Simulation summary

## CdZnNBr in R3m
PBE+D3(BJ) results
formation energy: -0.09 eV per atom

## Co in #225
revPBE results
bulk modulus: 198 GPa
experimental value: bulk modulus 182 GPa (300 K)

## ordered MnS0.5Se0.5 in #12, [001] axis strained by +1.6%, remaining dimensions unchanged
HSE06 hybrid DFT results
magnetic moment: 0.00 μB per atom

## Ge2ZrTiO6 in P4mm
DFT-LDA results
electron effective mass: 0.44 electron masses

## AlCo2Ni in #11
PET-OMat-S (machine-learned potential) results
bulk modulus: 160 GPa

## GaBNAs in P-6m2
PBE+D3(BJ) results
bulk modulus: 73 GPa

## Ba2AgSi3 in #70, [001] axis strained by +2.4%, remaining dimensions unchanged
DFT (PBE) results
energy relative to the unstrained cell: 3.711 meV/atom
uniaxial stress, positive in tension: 1.878 GPa

## Cu2InGaSe4 in #82, biaxial ε∥ = -0.75%, (110) plane
DFT (PBE) results
energy relative to the unstrained cell: 0.978 meV/atom
mean in-plane stress, positive in tension: -0.789 GPa

## Y6ScAlN8 in #12, biaxial ε∥ = -1%, (001) plane
PET-MAD-S 1.6+D3(BJ) (machine-learned potential) results
volume: 13.2 Å³ per atom

## inverse spinel MgGa2O4 in #74, uniaxial [010] strain of -1.6%
MACE-MPA-0 (machine-learned potential) results
volume: 10.4 Å³ per atom

## TiSe in #62
PET-OMat-S (machine-learned potential) results
volume: 17.6 Å³ per atom
experimental value: volume 17.56 Å³/atom (diffraction)

## hexagonal-diamond Ge, [11-20] axis strained by +3%, remaining dimensions unchanged
DFT (PBE) results
lowest optical phonon at the zone centre (negative if imaginary): 53.76 cm⁻¹

## wolframite-type ScTaO4
MACE-MPA-0+D3(BJ) (machine-learned potential) results
volume: 11.8 Å³ per atom

## cubic K3Bi in Fm-3m
DFT (PBEsol) results
shear modulus (Hill average): 6.80 GPa
Young's modulus (Hill average): 17.36 GPa
elastic constant C11: 15.90 GPa
elastic constant C12: 11.51 GPa
elastic constant C44: 13.81 GPa

## Sn2PbSi5 in #6, fixed Sn2GeSi5 cell
optB86b-vdW results
calculated band gap: 0.00 eV

## K4PbO4 in #2, at 1.5 GPa
r2SCAN meta-GGA results
volume: 20.1 Å³ per atom
experimental value: K4PbO4 (P-1) at ambient pressure: volume 20.79 Å³/atom (diffraction)